First-principles data

hexagonal Nb1 Ta1 Te4 (P$\bar{6}$m2), biaxially strained by -2% in the (0001) plane by optB88-vdW => theoretical band gap 0.00 eV
tetragonal Hf2 O9 Pb3 Sn1 (P4/mmm) by GGA-PBE => formation energy -2.16 eV/atom
tetragonal Co3 Fe4 Rh1 (P4/mmm) by GGA-PBE => magnetic moment 2.21 μB/atom
alpha-lanthanum sesquisulfide, biaxially strained by +1.5% in the (001) plane by DFT-LDA => lattice constant a 7.538 Å, lattice constant b 4.154 Å, lattice constant c 15.31 Å, density 5.182 g/cm³, mean distance to the nearest neighbour 2.860 Å, shortest distance from La to its first shell of neighbours 2.847 Å [expt.: La2S3 (Pnma): a = 7.66, b = 4.22, c = 15.95 Å (diffraction, on the paper's own axes); unstrained La2S3 (orthorhombic, Pnma): density 5 g/cm³]
cubic nonacobalt octasulfide (Fm$\bar{3}$m), +1.5% equibiaxial strain in (110), other strain components zero by MACE-MPA-0 (machine-learned potential) => energy relative to the unstrained cell 6.089 meV/atom, mean in-plane stress, positive in tension 4.524 GPa
CuMnP (P4/nmm), +2.4% uniaxial strain along [100] by GGA-PBE => magnetic moment 0.00 μB/atom
trigonal Ga4 S3 Se1 (P3m1) by revPBE+D3(BJ) (remark: doubtful) => electron effective mass 0.53 m_e
TbCoBi3 (Pbcm) by GGA-PBE => formation energy -0.26 eV/atom
Bi2 Se1 Te2, isolated sheet by GGA-PBE => electron effective mass 0.10 m_e
cubic niobium monocarbide, at 10 gigapascals by GGA-PBE => density of states within about 0.2 eV of the Fermi level 0.357 states/eV per atom, mean Fermi velocity 8.252 10⁵ m/s, enthalpy relative to the zinc blende structure -752.9 meV/atom
orthorhombic B2 Co1 Fe1 Ni2 (Fmm2) by MS2 => magnetic moment 0.67 μB/atom
palladium, at 2.5 gigapascals by r²SCAN => density of states within about 0.2 eV of the Fermi level 1.999 states/eV per atom, mean Fermi velocity 3.014 10⁵ m/s